Computed values

Formula  Space group  Case  Theory  Remark  Result
Au₇Sn₃Y₃  P6₃/m, hexagonal  -  r²SCAN  -  theoretical density 12.03 g/cm3; energy relative to the most stable decomposition products 11 meV/atom; cohesive energy 4.24 eV/atom; electronic DOS g(EF) 0.38 per eV per atom
Al₄HgO₇  C2/c, monoclinic  -  r²SCAN  -  net magnetization 0.00 μB/atom
F₂KNO  Pnma, orthorhombic  -  r2SCANh  -  calculated band gap 4.78 eV
BaBi₂OSr₃  I4mm, tetragonal  -  r2SCAN+rVV10  -  atomic volume 32.6 A^3/atom
Zr3N4  Cmmm  -  r²SCAN  -  net magnetization 0.00 μB/atom
AlFeN₂  I-42d, tetragonal  -  r²SCAN  -  maximum atomic magnetic moment μ_max 3.35 μB; volume magnetization μ0M 0.00 T; energetic preference for ferromagnetism over the lowest-lying alternative ordering -579 meV per magnetic atom
NaLuO2  R-3m  -  r²SCAN  -  theoretical density 7.31 g/cm3; energy relative to the most stable decomposition products -141 meV/atom; cohesive energy 5.83 eV/atom
AlIrO₈V₂  C2/m, monoclinic  -  r2SCAN+U  -  theoretical density 5.32 g/cm3; energy relative to the most stable decomposition products 51 meV/atom
AsCa₆GeN₂  P4₂/mnm, tetragonal  -  r²SCAN  -  net magnetization 0.00 μB/atom
GdK₃O₆Sc₂  C2/m, monoclinic  -  an estimate of Ce³⁺'s light (PBEsol ΔSCF and a learned potential's force constants)  -  estimated Ce³⁺ Stokes shift 0.21 eV; estimated bandwidth of each component of the Ce³⁺ emission doublet at 300 K 203 meV
AlAu₂O₂  P-3m1, trigonal  (01-11)-oriented surface  r²SCAN  -  specific surface energy 1.01 J/m2
N₈Na₂Ta₅  P2/m, monoclinic  -  r²SCAN  -  calculated band gap 0.00 eV
BaGeN₃Sc₄  Cmcm, orthorhombic  -  r²SCAN  -  atomic volume 17.3 A^3/atom
Na3La8CuNb4O24  P-1  -  HSE  -  calculated band gap including spin-orbit coupling 2.76 eV
Y2NiRhSi2  Pmc21  neutral Y vacancy, Y-rich  r²SCAN  -  defect formation energy 3.71 eV
As₄Hf₅  I4/m, tetragonal  (310)-oriented surface  r²SCAN  -  specific surface energy 0.71 J/m2
Li3TlTiSe4  Pnma  (210) surface  r2SCAN+rVV10  -  specific surface energy 0.36 J/m2
Bi₂Mg₈O₁₁  P-1, triclinic  -  r2SCAN+U  -  theoretical density 5.58 g/cm3; energy relative to the most stable decomposition products 37 meV/atom
Ba₂H₂Te  I4/mmm, tetragonal  -  r2SCAN+rVV10  -  formation energy -1.25 eV/atom
ordered Mg₂Sn₀.₁₂₅Si₀.₈₇₅O₄  Cm, monoclinic  -  r2SCAN0  -  theoretical density 3.80 g/cm3
MgO₈RuS₂  C2/m, monoclinic  -  HSE  -  net magnetization 0.00 μB/atom
Ba₃Ge₂Si₂Te  P2₁/m, monoclinic  neutral Te-site vacancy (V(Te))  r2SCAN+rVV10  -  total magnetic moment change ΔM upon vacancy formation 0.00 μB
BeCd₂Te₄Zn  I-4, tetragonal  -  r²SCAN  -  atomic volume 29.9 A^3/atom
corundum-type cobalt(III) oxide  -  -  HSE  -  HSE06-calculated scattering efficiency S of the strongest Raman band above 50 cm⁻¹ 377.6 10⁻⁹ per cm and steradian; total Raman scattering efficiency above 50 cm⁻¹ (HSE06, LO modes excluded) 1116.6 10⁻⁹ per cm and steradian; HSE06 area fraction of the strongest peak in the Raman spectrum 34 %; highest Γ-point phonon frequency without LO–TO splitting (HSE06) 738 cm⁻¹
Ni5Ge3  R-3m  -  r²SCAN  -  net magnetization 0.00 μB/atom
Br₂Sr₃Te₂  R-3m, rhombohedral  Rb on the Sr site (Rb(Sr))  the study of a defect (r2SCAN+rVV10, along one configuration coordinate)  -  HR factor of the defect 41.3; room-temperature spectral width of the acceptor emission 0.45 eV
SiB2N3  P-6  -  r²SCAN  -  net magnetization 0.00 μB/atom
CeMgO₈V₂  C2/m, monoclinic  -  HSE  -  net magnetization 0.00 μB/atom
Nd2PdO4  I4/mmm  -  r²SCAN  -  formation energy -2.77 eV/atom
Ag₂HgSnTe₄  P-42m, tetragonal  -  r2SCAN+rVV10  metallic, and in good metals electrons carry most of the heat  mean sound velocity (Debye average) 1.50 km/s; longitudinal sound velocity along the fastest direction 3.19 km/s; lowest elastic wave velocity along any direction 1.02 km/s; acoustic impedance Z (polycrystal) 19.7 MRayl; amorphous limit of the lattice thermal conductivity at 300 K from the Cahill model 0.30 W/(m K)
Mo₂Si₂Zn  P4/mbm, tetragonal  (201)-oriented surface  r²SCAN  -  E_vac − EF 4.74 eV
In₈S₇Se₁₅W₇  P3, trigonal  -  r²SCAN  -  theoretical density 6.15 g/cm3; energy relative to the most stable decomposition products 22 meV/atom; cohesive energy 4.31 eV/atom